Crystal; Symmetry; Case; Functional; Computed band gap Eg [eV]; experiment
CaCdMg2O4; Cmmm, #65; -3% isotropic strain within the (001) plane; DFT-PBEsol; 2.28; -
CdSeTe3Zn3; R3m, #160; -; DFT-r2SCAN; 1.35; -
Br4Rb2Te; I4/mmm, #139; -; evGW0@PBEsol; 4.25; -
AlCo2Fe; Fm-3m, #225; under biaxial strain of -3% in the (001) plane, other dimensions fixed; DFT (LDA); 0.00; -
Al2C2La3Y3; Fmmm, #69; -; LAK; 0.00; -
Al2LuN3; Imm2, #44; -; HSEsol; 3.24; -
O3SnTi; P21/m, #11; -2.4% isotropic strain within the (010) plane; TASK; 2.48; unstrained O3SnTi (R-3): band gap = 1.82 eV (powder, diffuse reflectance)
Ca2FN2; C2/c, #15; -; DFT-HSE06; 0.00; -
δ-Pd2Al3; P-3m1; +1% biaxial strain in the (11-20) plane; DFT-HSE06; 0.00; -
spinel cadmium indate; -; uniaxial strain ε = +1% along [001]; DFT-HSE06; 2.52; -
Cd4SSe2Te; R3m, #160; in the unit cell of Hg4SSe2Te; AM05; 0.00; -
YNbO4; P2/c; -; HSEsol+SOC; 5.02; YNbO4 (monoclinic fergusonite, C2/c): band gap = 4.56 eV (powder, 300 K, diffuse reflectance)